compound, space group, lab value, method, volume [Å³/atom]
TaNbO₅, "P2₁/m, #11", -, PBE, 14.2
CdTeMoO₆, "P-42₁m, #113", "volume = 14.07 Å³/atom (293 K, diffraction)", r²SCAN+D3(BJ), 13.9
TaTe₄, "P4/mcc, #124", TaTe4 (P4cc): volume = 28.89 Å³/atom (diffraction), PBE, 30.2
2H-Ge, -, "Ge (Fd-3m): volume = 22.63 Å³/atom (298 K, diffraction)", r2SCAN, 22.8
SbAs₄P₃, "R3m, #160", -, PBEsol, 20.7
SnSi, "Cmc2₁, #36", -, r2SCAN, 27.2
SrCaGe, "Pnma, #62", volume = 30.77 Å³/atom (diffraction), vdW-DF-C09, 29.7
HfMoP2, Imm2, -, PBEsol, 15.8
RhCo2, P-3m1, -, PBE, 12.2
Ga2AlInO6, R3, -, PBEsol, 10.1
Ti2GeNiSi2, C2, -, PBEsol, 13.9
HfSnO₄, "P2₁/m, #11", -, PBEsol, 11.6
BaSi₂, "P6/mmm, #191", volume = 26.87 Å³/atom (diffraction), PET-OMAD-S (machine-learned potential), 24.4
Cu₂GaAl₂, "P3m1, #156", -, PET-OMat-S (machine-learned potential), 15.0
NaLiCr2F8, Immm, -, MACE-MPA-0+D3(BJ) (machine-learned potential), 12.3
ThPdSn, "F-43m, #216", -, r2SCAN, 26.0
TaNbP₂, "Pmm2, #25", -, PBEsol, 15.5
Fe₆CoNiB₈, "C2, #5", -, PBEsol, 7.8
Sr3Zn6Sb5As, P31m, -, PET-OMAD-S (machine-learned potential), 25.6
Zr₃NbC₄, "R-3m, #166", -, PET-MAD-S 1.6 (machine-learned potential), 12.6
AgCrTe2, R3m, -, MACE-MPA-0 (machine-learned potential), 26.8
IrSbTe, Pca21, -, PBEsol, 21.9
AlPO4, I-4, AlPO4 (P3121): volume = 12.86 Å³/atom (diffraction), MACE-MPA-0+D3(BJ) (machine-learned potential), 15.4
ScGaN2, R-3m, -, PET-OMAD-S (machine-learned potential), 10.3
Pb2SeTe, R-3m, -, GFN1-xTB (tight binding), 28.0
CaF₂, "Pnma, #62", CaF2 (Fm-3m): volume = 13.59 Å³/atom (diffraction), PET-MAD-S 1.6+D3(BJ) (machine-learned potential), 12.1
Li₂ClF, "P4/mmm, #123", -, PBEsol, 12.9
Ni2AlAs, Pmn21, -, PET-OMat-S (machine-learned potential), 13.4
TiSiN₂O, "Cm, #8", -, PBE, 13.3
rhombohedral CrCl₃, -, CrCl3 (P3212): volume = 22.60 Å³/atom (diffraction), rev-vdW-DF2, 21.8
PbS, "P6₃mc, #186", "PbS (Fm-3m): volume = 26.06 Å³/atom (250 K, diffraction)", revPBE, 29.3
BAl₃N₄, "P-43m, #215", -, PBEsol, 9.2